DFT results

| Compound | Symmetry | Case | Method | Calculated lowest direct band-gap energy E$_{dir}$ [eV] | expt. |
|---|---|---|---|---|---|
| Cs$_2$RbTaO$_8$ | I$\bar{4}$2m, no. 121 | (001) biaxial strain, ε = +3% | HSE06@PBE | 5.964 | - |
| InGaSSe | R3m, no. 160 | uniaxial strain ε = -1.5% along [11$\bar{2}$0] | r²SCAN+rVV10 | 1.397 | - |
| Ba$_2$HfTiO$_6$ | Fm$\bar{3}$m, no. 225 | - | WC | 2.395 | - |
| WMoS2Se2 | P-3m1 | - | DFT-PBEsol | 1.354 | WMoS2Se2 (alloy, P63/mmc): optical gap = 1.74 eV (nanostructure, UV-Vis absorbance) |
| Tl$_3$VSe$_4$ | I$\bar{4}$3m, no. 217 | - | r²SCANh | 2.253 | - |
| SnGe$_5$Se$_2$Te$_4$ | Cm, no. 8 | - | HSE06@PBE | 0.936 | - |
| AlLuTa$_2$O$_8$ | P2, no. 3 | - | DFT-HSE06 | 5.497 | - |
| In$_2$GaSe$_2$S | Cm, no. 8 | (100) biaxial strain, ε = +2.4% | PBE+D4 | 0.569 | - |
| Li$_7$TaAs$_4$ | C2/c, no. 15 | - | DFT-HSE06 | 2.414 | - |
| BaTiSi3O9 | P-6c2 | - | DFT-PBE | 3.142 | - |
| Cd$_2$Zn$_3$S$_4$Se | R3m, no. 160 | at 1 GPa | DFT-HSE06 | 2.386 | - |
| scheelite SrWO$_4$ | I4$_1$/a, no. 88 | under uniaxial strain of +3.6% in the [001] direction, other dimensions fixed | DFT-PBEsol | 4.376 | - |